DFT results

r²SCAN+rVV10 predicts that antiperovskite tetracobalt nitride (under biaxial strain of -1.5% in the (111) plane) has a net magnetic moment μ of 1.3 μ_B/atom.
PBEsol predicts that CrAu5 intermetallic [P4/mmm] (remark: not the ground state) has a net magnetic moment μ of 0.6 μ_B/atom.
PBEsol+U predicts that Rb2VMnF6 [Fm-3m] has a net magnetic moment μ of 0.2 μ_B/atom.
PBEsol gives strontium iron antimonide (SrFe2Sb2) [P-3m1] (lattice parameters set to SrMn2Sb2 values) a net magnetic moment μ of 1.1 μ_B/atom.
LDA gives strontium scandium ruthenium oxide (Sr2ScRuO6) [Fm-3m] (lattice parameters set to Ba2ScRuO6 values) a net magnetic moment μ of 0.2 μ_B/atom.
SCAN predicts that Cu6SiO8 [F-43m] has a net magnetic moment μ of 0.4 μ_B/atom.
PBEsol gives barium nickel oxide (Ba3NiO4) [R-3c] (under uniaxial strain of -2.4% in the [11-20] direction) a net magnetic moment μ of 0.2 μ_B/atom.
r²SCAN+rVV10 gives W2MnSe4Te2 [P3m1] (remark: not the ground state) a net magnetic moment μ of 0.3 μ_B/atom.
AM05 predicts that Cr3Al intermetallic [Pm-3n] (lattice parameters set to Cr3Si values) has a net magnetic moment μ of 0.0 μ_B/atom.
MS0 gives manganese iron nitride (MnFe7N2) [I4/mmm] (remark: not the ground state) a net magnetic moment μ of 2.2 μ_B/atom.
LDA+SOC gives PdMn7 intermetallic [Fm-3m] a net magnetic moment μ of 2.6 μ_B/atom.
LDA gives Ti2V3CN4 [P-6m2] (lattice parameters set to Ti2Nb3CN4 values) a net magnetic moment μ of 0.0 μ_B/atom.
TM predicts that CrRu2Ga [Fm-3m] has a net magnetic moment μ of 0.3 μ_B/atom.
r2SCAN predicts that Ni3Cu2 [R-3m] (at 8 GPa) has a net magnetic moment μ of 0.3 μ_B/atom.
LDA predicts that Ta2AlCo5 intermetallic [C222] (under uniaxial strain of +2.4% in the [100] direction) has a net magnetic moment μ of 0.2 μ_B/atom.
PBEsol gives potassium barium ruthenium oxide (KBaRu2O6) [Pmmm] (lattice parameters set to KBaTi2O6 values) a net magnetic moment μ of 0.3 μ_B/atom.
PBEsol predicts that BaIrSiO6 [P312] has a net magnetic moment μ of 0.1 μ_B/atom.
PBEsol+SOC predicts that FeCo4Mn intermetallic [P6/mmm] (under uniaxial strain of -2.4% in the [0001] direction) (remark: doubtful) has a net magnetic moment μ of 0.1 μ_B/atom.
HSE06 gives VFeF6 [R-3] (-1% biaxial strain in the (0001) plane) a net magnetic moment μ of 0.4 μ_B/atom.
PBEsol predicts that copper nickel oxide (CuNiO2) [C2/m] (remark: doubtful: it relaxed to a cell whose proportions differ from the given one's by over 8%) has a net magnetic moment μ of 0.2 μ_B/atom.
r2SCAN predicts that Mn2CrSn intermetallic [F-43m] has a net magnetic moment μ of 2.9 μ_B/atom.
PBEsol gives Li3CeBi2 intermetallic [P-3m1] (under biaxial strain of +1.5% in the (10-10) plane) a net magnetic moment μ of 0.2 μ_B/atom.
r²SCAN+D3(BJ)-ATM predicts that Hf4VS6Se4 [P3m1] (lattice parameters set to Hf4ZrS6Se4 values) has a net magnetic moment μ of 0.1 μ_B/atom.
r²SCAN+rVV10 predicts that KFeO6Cl [P312] has a net magnetic moment μ of 0.2 μ_B/atom.
HSEsol gives strontium lutetium iron oxide (Sr2LuFeO6) [Fm-3m] (remark: not the ground state) a net magnetic moment μ of 0.3 μ_B/atom.
PBEsol gives 1T-VSe2 [P-3m1] (+0.8% biaxial strain in the (0001) plane) a net magnetic moment μ of 0.2 μ_B/atom.
AM05 predicts that Mn2CdSi [P4/mmm] has a net magnetic moment μ of 1.1 μ_B/atom.
HSE06 predicts that manganese cobalt silicide (MnCoSi4) [P4/mmm] has a net magnetic moment μ of 0.3 μ_B/atom.
PBEsol+D4 predicts that strontium copper oxide (SrCuO2) [P4/mmm] (lattice parameters set to CaCuO2 values) has a net magnetic moment μ of 0.0 μ_B/atom.
HSEsol gives TaWV2S8 [Pmm2] (+2.4% biaxial strain in the (010) plane) a net magnetic moment μ of 0.2 μ_B/atom.
PBEsol+SOC predicts that NiO2F2 [P-1] (lattice parameters set to PdO2F2 values) has a net magnetic moment μ of 0.0 μ_B/atom.
In experiments on unstrained Co2MnGa (L2_1 full Heusler, Fm-3m), the saturation moment per atom is 0.975 μB (single crystal, 50 K, vibrating sample magnetometry). r2SCAN gives Heusler Co2MnGa (under biaxial strain of -1% in the (111) plane) a net magnetic moment μ of 1.1 μ_B/atom.